DFT results

Compound	Space group	Theory	Computed VBM–CBM gap [eV]	measured
TiTeSe	C2/m	r2SCAN+D4	0.00	-
YCuTe2	R-3m	r2SCAN	0.64	YCuTe2 (low-temperature trigonal, P-3m1): band gap 0.6 eV (ceramic)